Calculated properties

1. La3W2N6 (space group I4/mmm), neutral B interstitial, 33-atom cell: optB88-vdW DOS within ~0.4 eV of E<sub>F</sub> 0.267 states/eV per atom
2. NbTiO<sub>4</sub> (space group Pmma, orthorhombic), neutral missing O atom (VO) (next to 3 Ti), 24-atom cell: r2SCAN+D3(BJ)-ATM DOS within ~0.4 eV of E<sub>F</sub> 0.321 states/eV per atom, spin polarization around the Fermi energy 69.99 %, cell spin magnetic moment 3.972 Bohr magnetons, largest single-site spin moment (m<sub>max</sub>) 0.434 Bohr magnetons
3. SnGe2Si5 (space group I-42m): LDA calculated maximum gap around the Fermi energy 0.401 eV, calculated HOMO-LUMO gap 0.401 eV
4. Ti6GaN, (11-20) film, about 12 Å thick (on the ordered crystal's own axes), with Hf for the outermost Ti: GGA-PBEsol work function φ 3.6 eV
5. GaIn<sub>3</sub>BNP<sub>4</sub> (space group Cm, monoclinic): PET-MAD-S 1.6 (machine-learned potential) polycrystalline shear modulus in the Voigt-Reuss-Hill approximation 42.28 GPa, VRH Young's modulus 108.8 GPa, largest normal-mode wavenumber at the simulation cell's Brillouin-zone center 851.9 cm⁻¹, mixing energy relative to Ga<sub>4</sub>BNP<sub>4</sub> and In<sub>4</sub>BNP<sub>4</sub> in the Cm structure 52.63 meV atom⁻¹, Poisson's ratio (Voigt–Reuss–Hill average) 0.287, isotropic aggregate V<sub>P</sub> 5.383 km/s
6. SnNb<sub>4</sub>C<sub>2</sub>S (space group P-6m2, hexagonal): GGA-PBEsol calculated energy band gap 0.0 eV
7. CsHSe (space group P-1), neutral H interstitial, 36-atom cell: GGA-PBEsol cell spin magnetic moment 1 Bohr magnetons, largest single-site spin moment (m<sub>max</sub>) 0.249 Bohr magnetons
8. HfZrTiPtS8 (space group P2/m): r2SCAN+rVV10 V/N 21 A^3/atom
9. BeZn6S4Te3 (space group Cm), Cu substituting for Zn (site 3 of 6), 1 in 12: HSE calculated maximum gap around the Fermi energy 1.622 eV, calculated HOMO-LUMO gap 0.000 eV
10. SnCaSe<sub>2</sub> (space group P4/mmm, tetragonal): GGA-PBEsol K<sub>0</sub> 54 GPa
11. Ga<sub>4</sub>CuPt<sub>2</sub>Ba(10-10) (space group R-3m, rhombohedral), 4.9 Å film: r²SCAN average nearest-neighbour interatomic distance 2.565 Å, film thickness (nucleus to nucleus) 5.119 Å, shortest interatomic contact 2.389 Å
12. NiLaO<sub>6</sub>I (space group P312, trigonal): LDA magnetic moment per atom 0.2 μ_B/atom
13. Al<sub>3</sub>CuZr<sub>3</sub>Ge<sub>2</sub> (space group P-62m, hexagonal): GGA-PBEsol DOS within ~0.4 eV of E<sub>F</sub> 0.373 states/eV per atom
14. Cu<sub>6</sub>NiPt (space group C2/m, monoclinic), neutral Pt on the Cu site (PtCu) (next to 8 Cu, 3 Ni and 1 Pt), 32-atom cell: r²SCAN DOS within ~0.4 eV of E<sub>F</sub> 0.520 states/eV per atom
15. Co<sub>5</sub>FeMn<sub>2</sub>Hf<sub>4</sub> (space group C2/m, monoclinic): HISS magnetic moment per atom 1.1 μ_B/atom
16. SnAg<sub>3</sub>La<sub>4</sub>(100) (space group I4/mmm, tetragonal), 8.1 Å film: r2SCAN+SOC DOS within ~0.2 eV of E<sub>F</sub> 0.980 states/eV per atom
17. Pt<sub>2</sub>Co(100) (space group I4/mmm, tetragonal), 6.7 Å film: PBEsol+DMFT long-time d-shell moment in the paramagnet (maximum over sites) 1.822 Bohr magnetons, highest instantaneous on-site magnetic moment of the d electrons 2.009 Bohr magnetons
18. SnHf<sub>2</sub>SSe<sub>5</sub> (space group Cm, monoclinic), freestanding sheet, 2 layers: SCAN+rVV10 calculated energy band gap 0.5 eV
19. CrMo<sub>8</sub>W<sub>2</sub>(100) (space group C2/m, monoclinic), 7.6 Å film: r2SCAN+rVV10 E<sub>surf</sub> 4.1 J/m²
20. Ga<sub>2</sub>Ti<sub>3</sub>N(001) (space group P4<sub>1</sub>32, cubic), 8.5 Å film: HSE work function φ 3.8 eV
21. Zr3Pt2Se10 (space group C2/m): PET-MAD-S 1.6+D3(BJ) (machine-learned potential) polycrystalline shear modulus in the Voigt-Reuss-Hill approximation 16.95 GPa, VRH Young's modulus 43.33 GPa, largest normal-mode wavenumber at the simulation cell's Brillouin-zone center 252.7 cm⁻¹, Poisson's ratio (Voigt–Reuss–Hill average) 0.278
22. ordered PdIn<sub>0.5</sub>Ga<sub>0.5</sub>(110) (space group P4/mmm, tetragonal), 6.5 Å film: HSE work function φ 4.6 eV
23. 1T-hafnium ditelluride (space group P-3m1, trigonal), W on the Hf site (WHf), 1 in 9: r²SCAN DOS within ~0.4 eV of E<sub>F</sub> 0.348 states/eV per atom
24. TlGeSbBr<sub>6</sub>(11-20) (space group P312, trigonal), 10.7 Å film: HISS electron affinity χ 3.8 eV
25. In<sub>2</sub>Ga<sub>6</sub>As<sub>2</sub>Bi<sub>3</sub>Sb<sub>3</sub> (space group C2, monoclinic): PET-OMAD-S (machine-learned potential) V/N 29 A^3/atom
26. Ag4Hg2Sn2SeS7 (space group P1): LDA calculated energy band gap 0.0 eV
27. Ta<sub>8</sub>Nb (space group I4/mmm, tetragonal): SevenNet-l3i5 (machine-learned potential) V/N 18 A^3/atom
28. Ge<sub>2</sub>Bi<sub>2</sub>S<sub>2</sub>Te<sub>3</sub> (space group R3m, rhombohedral), As on the Te site (AsTe) (next to 3 Ge), 8.33% As: HSE calculated maximum gap around the Fermi energy 0.475 eV, calculated HOMO-LUMO gap 0.000 eV
29. InMgCa(100) (space group Pnma, orthorhombic), 7.7 Å film: r2SCAN+SOC DOS within ~0.2 eV of E<sub>F</sub> 0.542 states/eV per atom
30. Zn<sub>2</sub>Cu<sub>2</sub>Au<sub>2</sub>Pd (space group C2/m, monoclinic), Hg on the Zn site (HgZn), 1 in 8: LDA DOS within ~0.4 eV of E<sub>F</sub> 0.300 states/eV per atom
31. Au<sub>3</sub>Pd<sub>4</sub>(010) (space group Immm, orthorhombic), 9.9 Å film: HSE calculated energy band gap 0.0 eV
32. potassium bromide (KBr) (space group R3m, rhombohedral): r2SCAN+D4 V/N 36 A^3/atom [experimental value: KBr (Fm-3m): volume 35.94 Å³/atom (diffraction)]